DFT results

Compound  Space group  System  Functional  Result  measured
tetragonal TiCu3S4  I-42m  -  DFT (PBEsol)  lowest zone-center optical phonon frequency (negative if imaginary) 65.27 cm⁻¹  -
tetragonal Nb2Al  I4/mmm  at the lattice parameters of Nb2In  HSE06 hybrid DFT  lowest zone-center optical phonon frequency (negative if imaginary) 176.2 cm⁻¹  -
trigonal In2CF2  P-3m1  -  DFT (PBEsol)  lowest zone-center optical phonon frequency (negative if imaginary) 112.8 cm⁻¹  -
half-Heusler TaFeSb  F-43m  -  PET-OMat-S (machine-learned potential)  lowest zone-center optical phonon frequency (negative if imaginary) 173.1 cm⁻¹; direction-averaged lattice contribution to the thermal conductivity at 300 K 23.35 W/(m K); isotropic average of the lattice thermal conductivity tensor at 300 K in the absence of isotopic disorder 23.52 W/(m K)  thermal conductivity = 8.8 W/(m K) (polycrystal, 295 K, laser flash)
tetragonal Ti3Fe2Ga  P4/mmm  -  r2SCAN meta-GGA  lowest zone-center optical phonon frequency (negative if imaginary) 100.9 cm⁻¹  -
SiBiSe3  P-31m  on the lattice of SiBiTe3  DFT-LDA  lowest zone-center optical phonon frequency (negative if imaginary) 37.55 cm⁻¹  -
monoclinic Ge2BiSbSe5  Cm  -  r2SCAN meta-GGA  lowest zone-center optical phonon frequency (negative if imaginary) -75.18 cm⁻¹  -
monoclinic LiSbS  C2/m  pressurized to 3 GPa  PET-OMAD-S (machine-learned potential)  lowest zone-center optical phonon frequency (negative if imaginary) 95.76 cm⁻¹  -
RhCuTe4  P2/m  at 2 GPa  MACE-MPA-0 (machine-learned potential)  lowest zone-center optical phonon frequency (negative if imaginary) 58.58 cm⁻¹  -
hexagonal GeSb4Te7  -  under uniaxial strain of +0.8% in the [1-100] direction  DFT-LDA  lowest zone-center optical phonon frequency (negative if imaginary) 20.85 cm⁻¹  -
tetragonal LaYAuZn  P4mm  -  N12  lowest zone-center optical phonon frequency (negative if imaginary) 78.87 cm⁻¹  -
TaNb4N5  P-6m2  -  DFT (PBEsol)  lowest zone-center optical phonon frequency (negative if imaginary) 103.2 cm⁻¹  -
NbIrAgAl  F-43m  -  optB88-vdW  lowest zone-center optical phonon frequency (negative if imaginary) 95.28 cm⁻¹  -
Al3PAsSb  Cm  -  DFT (PBEsol)  lowest zone-center optical phonon frequency (negative if imaginary) 72.92 cm⁻¹  -
tetragonal Fe2Ni3Pd  P4/mmm  -  SevenNet-l3i5 (machine-learned potential)  lowest zone-center optical phonon frequency (negative if imaginary) 85.63 cm⁻¹  -
trigonal ordered Cd0.75Hg0.25Se  P3m1  -  DFT (PBEsol)  lowest zone-center optical phonon frequency (negative if imaginary) 22.35 cm⁻¹; direction-averaged lattice contribution to the thermal conductivity at 300 K 2.265 W/(m K); lattice thermal conductivity perpendicular to the c axis at 300 K 2.464 W/(m K); lattice contribution to the c-axis thermal conductivity at 300 K 1.867 W/(m K); isotropic average of the lattice thermal conductivity tensor at 300 K in the absence of isotopic disorder 2.296 W/(m K)  -
BaPt3Ni2  P6/mmm  -  MACE-MPA-0 (machine-learned potential)  lowest zone-center optical phonon frequency (negative if imaginary) 77.88 cm⁻¹  -
tetragonal Ba2HfSe4  I4/mmm  ε_biax = +1% in the (001) plane  r2SCAN meta-GGA  lowest zone-center optical phonon frequency (negative if imaginary) 27.33 cm⁻¹  -
ScInAl2N4  C2/m  -0.8% biaxial strain in the (100) plane  r2SCAN meta-GGA  lowest zone-center optical phonon frequency (negative if imaginary) 172.0 cm⁻¹; direction-averaged lattice contribution to the thermal conductivity at 300 K 15.06 W/(m K); isotropic average of the lattice thermal conductivity tensor at 300 K in the absence of isotopic disorder 15.07 W/(m K)  -
orthorhombic TiTaMoAl  Pmmm  -  PET-MAD-S 1.6 (machine-learned potential)  lowest zone-center optical phonon frequency (negative if imaginary) 129.3 cm⁻¹  -
NiAs-type NbS  P63/mmc  ε_biax = -1.5% in the (10-10) plane  MACE-MPA-0 (machine-learned potential)  lowest zone-center optical phonon frequency (negative if imaginary) 137.6 cm⁻¹  -
CrB-type VB  -  -  optB88-vdW  lowest zone-center optical phonon frequency (negative if imaginary) 263.9 cm⁻¹  -
tetragonal AgSc4AlSe8  P-42m  -  r2SCAN meta-GGA  lowest zone-center optical phonon frequency (negative if imaginary) 28.21 cm⁻¹  -
tetragonal Al2CO  I-42d  under uniaxial strain of +2% in the [100] direction  r2SCAN meta-GGA  lowest zone-center optical phonon frequency (negative if imaginary) 273.3 cm⁻¹; direction-averaged lattice contribution to the thermal conductivity at 300 K 38.32 W/(m K); lattice thermal conductivity perpendicular to the c axis at 300 K 36.34 W/(m K); isotropic average of the lattice thermal conductivity tensor at 300 K in the absence of isotopic disorder 38.38 W/(m K)  -